Simulation summary

Al4NP2As in R3m; PBE; mean atomic volume 19 Å3/atom
Bi₂S₃Sb in P3m1, no. 156; TPSS; theoretical band gap 0.0 eV
Al₂TaTi in P4/mmm, no. 123; PBE; mean atomic volume 17 Å3/atom
Ni in Fm-3m, no. 225; RPBE; N(E) within ~0.2 eV of E_F 1.832 states/eV per atom; average band velocity magnitude at E_F 2.615 10⁵ m/s; spin polarisation near the Fermi level -81.14 %; maximum local spin moment 0.705 μB; vs experiment: ordered moment = 0.62 μB (for Ni, neutron scattering)
cubic perovskite BaF₃Li; optB88-vdW; mean atomic volume 13 Å3/atom
IrPtNiAl3 in P4mm; PET-OMat-S (machine-learned potential); elastic stiffness c44 99.04 GPa; Poisson's ratio (Hill) 0.337; longitudinal sound speed in the polycrystalline material 5.072 km s⁻¹; transverse acoustic velocity v_T in polycrystalline form 2.517 km s⁻¹; elastic Debye temperature θ_D 353.1 K
MgPbS₂ in Pmmn, no. 59; LDA; mean atomic volume 22 Å3/atom
Mo₂S₈SnZr in P2, no. 3; GFN1-xTB (tight binding) (remark: doubtful: it relaxed to a cell whose proportions differ from the given one's by over 8%); mean atomic volume 19 Å3/atom
HfO₆SnSr₂ in I4/m, no. 87; PW91; theoretical band gap 3.6 eV
As₂In₄PSb in Amm2, no. 38; PBE; bulk elastic modulus 47 GPa
Ta3TiC4 in Cmmm; LAK; formation enthalpy -0.8 eV atom⁻¹
Mo6CuPt in Pm-3; PBE; N(E) within ~0.2 eV of E_F 0.840 states/eV per atom
NTa in I4₁md, no. 109; HSE06; theoretical lowest direct bandgap 1.415 eV
AlCoCu₂ in P4/mmm, no. 123, cell parameters taken from RuCu₂Al; PBE; average nearest-neighbor distance 2.560 Å; average distance from the Co site to its 14 nearest neighbors 2.727 Å
CuSn₄ in Ccce, no. 68, (001)-plane biaxial strain: +2%; RPBE; mean atomic volume 26 Å3/atom
Nowotny–Juza LiPZn; revPBE (remark: doubtful); electron effective mass 0.13 m_0